First-principles data

Compound & Symmetry & System & measured & Functional & Remark & Top optical phonon [cm⁻¹] \\
\hline
ordered In0.2Ga0.8As0.4P0.6 & R3m & constrained to the InAl4As2P3 lattice & - & MACE-MPA-0 (machine-learned potential) & without LO-TO splitting & 359 \\
L12 FePd3 & Pm-3m & at 2.5 GPa & - & DFT-HSE06 & without LO-TO splitting & 226 \\
PbZn4SeTe4 & R3m & on the lattice of CdZn4SeTe4 & - & DFT-r2SCAN & without LO-TO splitting & 229 \\
AgCuCdSiSe4 & I-4 & +2.4% uniaxial strain along [110] & - & SevenNet-0 (machine-learned potential) & without LO-TO splitting & 359 \\
ZrSi2CGe2 & Imm2 & - & - & PET-MAD-S 1.6 (machine-learned potential) & without LO-TO splitting & 691 \\
In2SSeTe & P21/m & - & - & rVV10 & without LO-TO splitting & 250 \\
Zr4RhCu & Cmmm & - & - & DFT-HSE06 & without LO-TO splitting & 232 \\
Cs2LiInCl6 & P-3m1 & - & Cs2LiInCl6 (R-3m): highest zone-centre phonon 321 cm⁻¹ (powder, Raman) & DFT-PBEsol & without LO-TO splitting & 341 \\
Ag3Cd2BiO6 & C2/m & under biaxial strain of -2% in the (010) plane & - & MACE-MPA-0 (machine-learned potential) & without LO-TO splitting & 536 \\
LaV2CoIr & Cmcm & constrained to the LaTi2CoIr lattice & - & DFT-r2SCAN & without LO-TO splitting & 304 \\
BePbSb2 & I-42d & +1% biaxial strain in the (100) plane & - & PET-OMAD-S (machine-learned potential) & without LO-TO splitting & 486 \\
LiSi2As3 & Imm2 & - & - & DFT-PBEsol & without LO-TO splitting & 414 \\
Ti2VAu & P4/mmm & - & - & SevenNet-0 (machine-learned potential) & without LO-TO splitting & 207 \\
TiSiO4 & C2221 & - & - & SevenNet-0+D3(BJ) (machine-learned potential) & without LO-TO splitting & 1126 \\
NiAs-type NbS & P63/mmc & - & - & HSEsol & without LO-TO splitting & 410 \\
Ti2Ni3 & C2/m & on the lattice of Ti2Au3 & - & EAM (force field) & without LO-TO splitting & 174 \\
ordered Cd0.2Zn0.8S0.6Te0.4 & Imm2 & - & - & DFT-PBEsol & without LO-TO splitting & 295 \\
AlBAsSb & Pmm2 & under biaxial strain of +0.5% in the (001) plane & - & DFT-PBEsol & without LO-TO splitting & 553 \\
LaFe2Ge2 & I4/mmm & - & - & DFT-r2SCAN & without LO-TO splitting & 317 \\
ordered In0.25Ga0.75As & Pmm2 & (010) biaxial strain, ε_∥ = +1%, ε_⊥ = 0 & - & DFT-PBEsol & without LO-TO splitting & 254 \\
ordered Sr0.5Ca1.5Pb3Ga & R3m & - & - & PET-OMat-S (machine-learned potential) & without LO-TO splitting & 156 \\
Zr2VAl3 & R-3m & -1.2% [0001] uniaxial strain & - & DFT-HSE06 & doubtful; without LO-TO splitting & 457 \\
LaCu2InO4 & P-3m1 & (0001) biaxial strain, ε_∥ = +3%, ε_⊥ = 0 & - & HISS+SOC & without LO-TO splitting & 695 \\
GeO2 & Pna21 & - & GeO2 (rutile-type, P42/mnm): highest zone-centre phonon 873 cm⁻¹ (300 K, micro-Raman spectroscopy) & AM05 & without LO-TO splitting & 862 \\